Compound, Space group, Case, experiment, Theory, Remark, Result
(010) orthorhombic SrZrAl2Ge2 surface, "Imm2, orthorhombic", 8.5 Å film, -, PBE, -, surface energy 0.75 J/m²
monoclinic InSb3Te6, "Cm, monoclinic", "atomically thin sheet, 2 layers", -, PBE+D3(BJ), -, cleaving energy 0.48 J/m²
L12 LaPb3, Pm-3m, "(111) surface, 5.7 Å film", -, WC, doubtful: it includes the strain energy of another functional's geometry, surface energy 0.64 J/m²
(110) tetragonal ScTaMnCo surface, "P4mm, tetragonal", 8.6 Å film, -, PBEsol, doubtful, surface energy 2.43 J/m²
monoclinic In3GaSe4, "Pm, monoclinic", "atomically thin sheet, 2 layers", -, r²SCAN+D3(BJ), -, me* 0.17 m0
BaMgSi, P4/nmm, "(100) surface, 11.5 Å film", -, r2SCAN, -, average nearest-neighbor distance 2.938 Å; slab thickness between the outermost nuclei 9.434 Å; minimum interatomic distance 2.642 Å
corundum-type Ga2O3, -, -, "Ga2O3 (C2/m): volume = 10.44 Å³/atom (273 K, diffraction)", MACE-MPA-0 (machine-learned potential), -, V/N 10.0 Å3/atom
monoclinic Mg4ZnO5, "C2/m, monoclinic", "neutral V_O defect (next to 5 Mg and 1 Zn), 30-atom cell", -, r2SCAN, -, mean radial shift ⟨Δr⟩ of the defect's first neighbours (negative if inward) -0.024 Å; maximum atomic displacement in the host lattice 0.458 Å
Li2PdPt2SN8, C2/m, -, -, PET-MAD-S 1.6 (machine-learned potential), -, bulk modulus 135 GPa
tetragonal MgZnO2, "P4/mmm, tetragonal", "neutral F_i defect, 32-atom cell", -, r2SCAN, -, cell spin magnetic moment 1 Bohr magnetons; largest local magnetic moment (spin contribution) 0.624 Bohr magnetons
(010) monoclinic Al5InP3As3 surface, "Cm, monoclinic", 17.9 Å film, -, HSE06@PBE, -, calculated E_gap 1.58 eV
orthorhombic LiGaSSe, "Pmn21, orthorhombic", "As_Se defect, 12.5% As", -, PBEsol, doubtful, cell spin magnetic moment 1 Bohr magnetons
Ni4InSb, P-6m2, "(11-20) surface, 8.4 Å film", -, PBE, doubtful: it includes the strain energy of another functional's geometry, surface energy 0.85 J/m²
rhombohedral InGaSSe, "R3m, rhombohedral", -, -, rSCAN, -, harmonic average of the effective mass of holes over crystal directions 0.283 m0
rhombohedral Pb2SnTiO6, "R3m, rhombohedral", "neutral Ti_Pb defect (site 2 of 2), 30-atom cell", -, HSE06, -, calculated widest gap in the density of states around EF 2.000 eV; calculated highest occupied to lowest unoccupied eigenvalue gap 1.329 eV
thortveitite-type Mg2As2O7, C2/m, -, volume = 11.77 Å³/atom (diffraction), PET-OMat-S (machine-learned potential), -, V/N 12.3 Å3/atom